compound	space group	system	method	calculated band gap [eV]	experiment
tetragonal SnGeO4	P-421m	-	hybrid DFT (HSE06)	2.47	-
tetragonal Zr2LaNaO6	I-42m	-	DFT-PBE	3.70	-
YScIn2N4	Cm	(010) surface, 6.6 Å film	DFT-PBE	0.35	-
orthorhombic PtSi	Pnma	(100) surface, 8.4 Å film	rev-vdW-DF2	0.00	bulk PtSi (B31, Pnma): band gap 0 eV (a metal, no gap)
hexagonal Au2Sr (11-20) surface	P6/mmm	7.2 Å thick film	DFT-PBE	0.00	-
rhombohedral BST50	R3m	-	hybrid DFT (HSE06)	3.82	Ba0.5Sr0.5TiO3 (alloy, Pm-3m): optical gap 3.05 eV (film, spin-coated at 5500 rpm on Si(100), annealed 850 C, reflectance Tauc plot)
α-lithium aluminate (11-20) surface	-	7.1 Å thick film	HSE06@PBE	4.92	-
MgZnCl4	C2/m	sheet, 1 layer	HSE06@PBE	6.06	-
rock-salt BaS	Fm-3m	(110) surface, 17.8 Å film	PBE0@PBE	3.37	bulk BaS (NaCl type, Fm-3m): band gap 3.81 eV (single crystal, 2 K, indirect, X conduction band to Γ valence band)
In2AlAs2Sb	Imm2	(100) surface, 4.4 Å film	SCAN	1.55	-
trigonal MoSSe	P-3m1	sheet, N = 5 layers	DFT (LDA)	0.59	MoSSe (P3m1): band gap 1.96 eV (film, 1 layer, 13 K, scanning tunnelling spectroscopy)
thortveitite-type yttrium disilicate (110) surface	-	5.4 Å thick film	HSE06@PBE	5.36	-